Calculated properties

With r2SCAN+U fit to orders, mean field, we obtain for tetragonal FeSbO4 (ferric antimonate) (space group I41md) (transition: Néel) a Néel temperature in the mean-field approximation from a fit to the energies of magnetic configurations of 337 K. Calculations on triclinic BaS2O7 (barium disulfate) (space group P-1) with GGA-PBE yield a ρ_calc of 2.41 g/cm³, a decomposition energy (negative if stable) of -5 meV/atom and an E_coh of 4.78 eV/atom. With GGA-PBE, we obtain for orthorhombic Mo2BC (molybdenum boron carbide) (space group Cmcm) a bulk modulus B of 318 GPa. With GGA-PBE, we obtain for tetragonal KH4F5 (space group I41/a) a ρ_calc of 1.67 g/cm³, a decomposition energy (negative if stable) of -27 meV/atom and an E_coh of 3.49 eV/atom. In experiments on it, the density is 1.7 g/cm³ (scheelite type, single crystal, X-ray density, single-crystal X-ray diffraction). Calculations on tetragonal Cs2IBr (space group P4/mmm) with HSE06 hybrid DFT yield a volume of 46 Å3/atom. With r2SCAN meta-GGA, we obtain for tetragonal CsAgF3 (space group I4/mcm) a current spin polarization P (maximized over direction) of 0.0 %, a maximum altermagnetic spin splitting of 0.00 eV and an average AM spin splitting of 0.000 eV. Calculations on rhombohedral lanthanum manganese oxide with r2SCAN+U yield a volume of 12 Å3/atom. As measured, it has a volume of 11.80 Å³/atom (diffraction). With r2SCAN+D4, we obtain for orthorhombic WBI2Cl4 (space group Pmm2) a magnetic moment of 0.0 μ_B/atom. Calculations on CsZn4P3 (space group P4/mmm) with GGA-PBE yield a formation energy per atom of -0.3 eV/atom. Calculations on tetragonal Cs2PdI6 (space group I4/mmm) with HSE06 hybrid DFT yield a computed smallest direct gap of 1.34 eV and a bandgap calculated with spin–orbit coupling (SOC) of 0.84 eV. Calculations on BaAgO2 (space group P4/mmm) with r2SCAN meta-GGA (remark: the magnetic order is undecided) yield a magnetic moment of 0.0 μ_B/atom. Calculations on Ca3BiBO3 (space group P63/mmc) with GGA-PBE yield a magnetic moment of 0.0 μ_B/atom. Calculations on cubic Li2MgHg (space group F-43m) with r2SCAN meta-GGA yield a magnetic moment of 0.0 μ_B/atom. With r2SCAN0, we obtain for tetragonal CsKCa2F6 (space group P4/mmm) a computed energy band gap of 10.1 eV. Calculations on orthorhombic AlSi2P5 (space group Cmc21) with r2SCAN meta-GGA yield a formation energy per atom of -0.2 eV/atom. With r2SCAN meta-GGA, we obtain for orthorhombic GdSnGe (space group Cmcm) a formation energy per atom of -0.7 eV/atom.